First-principles data

Crystal & Symmetry & System & Method & Volume [Å³/atom] & experimental value \\
\hline
CuAl2-type AgIn2 & - & (001) in-plane biaxial strain of -1% & DFT (PBEsol) & 21.5 & unstrained AgIn2 (I4/mcm): volume = 22.17 Å³/atom (diffraction) \\
magnesium lead sulfide MgPb3S4 & Pm-3m, cubic & - & LAK & 26.3 & - \\
In4As3N & P-43m, cubic & - & PET-OMAD-S (machine-learned potential) & 24.6 & - \\
calcium zinc phosphide Ca2ZnP2 & I4/mmm, tetragonal & - & PBEsol+D3(BJ) & 24.0 & - \\
alpha-Ti & - & at 3 GPa & PET-MAD-S 1.6 (machine-learned potential) & 16.9 & Ti (P63/mmc) at ambient pressure: volume = 17.66 Å³/atom (diffraction) \\
gallium arsenide GaAs & - & (001) in-plane biaxial strain of -1.2% & DFT (PBEsol) & 22.4 & unstrained GaAs (F-43m): volume = 22.59 Å³/atom (diffraction) \\
LuPd2Sn & Fm-3m & - & DFT-LDA & 17.6 & volume = 18.34 Å³/atom (diffraction) \\
ordered In0.5Al0.5P0.5As0.5 & P3m1, trigonal & (0001) in-plane biaxial strain of +0.75% & PET-MAD-S 1.6+D3(BJ) (machine-learned potential) & 24.2 & - \\
tin antimonide Sn3Sb2 & P-3m1, trigonal & - & DFT (PBEsol) & 29.8 & - \\
B2 LaZn & - & - & WC & 25.1 & volume = 26.37 Å³/atom (diffraction) \\
Sr-Ir compound SrIr2 & Fd-3m, cubic & (001) in-plane biaxial strain of -1.5% & PET-MAD-S 1.6 (machine-learned potential) & 18.9 & - \\
ScGaAlN3 & P3m1 & - & DFT (PBEsol) & 9.7 & - \\